Simulation summary

| compound | space group | theory | V/N [Å³/atom] | experimental value |
|---|---|---|---|---|
| lithium antimonate (LiSbO3) | Pnna | r²SCAN | 10.8 | volume 10.78 Å³/atom (diffraction) |
| Nb6BiTe | P4/nmm | r²SCAN | 21.4 | - |
| Na2LiAl13Te20 | P1 | r²SCAN | 32.4 | - |
| LaY7O12 | C2/c | HSE | 15.2 | - |
| Ni6GeO8 | Fm-3m | r²SCAN+U | 9.7 | - |
| Na3TlCl4 | Pm-3m | r²SCAN+rVV10 | 25.6 | - |
| Zr3CoSi3 | Pnma | r²SCAN | 16.4 | - |
| Ge4As2Te | R-3m | r²SCAN+D4 | 21.5 | - |
| Mg21O20 | Pmmm | r²SCAN | 11.1 | - |
| Cs2Pd9Pt4Rh2Te30 | P-31m | r²SCAN+rVV10 | 26.6 | - |
| Be4ThN4 | Cmmm | r²SCAN | 9.6 | - |
| Y10Ge5Sb | Amm2 | r²SCAN | 25.6 | - |
| Mo4N5 | P63mc | r²SCAN | 9.8 | - |
| AgIn3P2Te2 | P-4m2 | HSE06+D3 | 28.3 | - |
| silicon diselenide (SiSe2) | I41/acd | r²SCAN | 27.9 | SiSe2 (Ibam): volume 28.28 Å³/atom (diffraction) |
| Li3ScO3 | R-3 | r²SCAN+rVV10 | 9.5 | - |